formula & space group & functional & energy of formation [eV/atom] & expt. \\
\hline
La₃Ti₄O₁₂ & No. 38 & r2SCAN+U & -3.56 & - \\
InNpCl₅ & No. 15 & r2SCAN+rVV10 & -1.82 & - \\
VMnRuRh & No. 216 & r2SCAN & -0.37 & - \\
C₁₂H₁₀N₂O₇S₂Zn₂ & No. 2 & r2SCAN+rVV10 & -0.50 & - \\
KI₂Br₆ & No. 15 & r2SCAN+rVV10 & -0.43 & - \\
LiBe₂PH₂ & No. 11 & r2SCAN & -0.38 & - \\
Ba₂SmInS₅ & No. 36 & r2SCAN+rVV10 & -2.04 & - \\
Zn₃V₂TeO₁₀ & No. 14 & r2SCAN & -1.97 & - \\
Sr₄Bi₂O & No. 11 & r2SCAN+rVV10 & -1.65 & - \\
K₃LiPb₃O₈ & No. 166 & r2SCAN & -1.35 & - \\
Tl4Ce3MnS8 & R-3m & r2SCAN+rVV10 & -1.43 & - \\
ScWB₂ & No. 13 & r2SCAN & -0.57 & - \\
AuAlS₂ & No. 67 & r2SCAN+rVV10 & -0.71 & - \\
Al₂VO₅ & No. 63 & r2SCAN+U & -3.01 & - \\
Sc₃NiRh & No. 11 & r2SCAN & -0.58 & - \\
Heusler Ni₂TiGa & - & r2SCAN & -0.56 & formation enthalpy -170 kJ/mol, or -0.441 eV per atom (give or take 0.023, by high-temperature direct reaction calorimetry) \\
BaFeRuP2 & I-4m2 & r2SCAN & -0.90 & - \\
Sc₃PaS₆ & No. 11 & r2SCAN & -2.11 & - \\
CoOCl₂ & No. 71 & r2SCAN+U+rVV10 & -0.50 & - \\
CsAsPo2 & R-3m & r2SCAN+rVV10 & -0.34 & - \\
K₃BiS₃ & No. 198 & r2SCAN+rVV10 & -1.15 & - \\
Eu₄Bi₂O & No. 139 & r2SCAN+rVV10 & -1.72 & - \\
Ca2Pd2Ag & C2/c & r2SCAN & -0.60 & - \\
Li₂Mg₂(SO₄)₃ & No. 60 & r2SCAN & -2.10 & - \\
Ca₆Au₅Sn & No. 71 & r2SCAN & -0.80 & - \\
CsLa₂Cl₈ & No. 65 & r2SCAN+rVV10 & -2.51 & - \\
TiCuAl₂ & No. 123 & r2SCAN & -0.36 & - \\
ZrNiPd₂ & No. 123 & r2SCAN & -0.64 & - \\
RbNaTa2O6 & P4/mmm & r2SCAN & -2.85 & - \\
Ca2Ir3Ge & R-3m & r2SCAN & -0.60 & - \\
Tl₃Bi₂InTe₆ & No. 12 & r2SCAN+rVV10 & -0.36 & - \\
double perovskite Sr₂FeNbO₆ & No. 87 & r2SCAN+U & -2.95 & - \\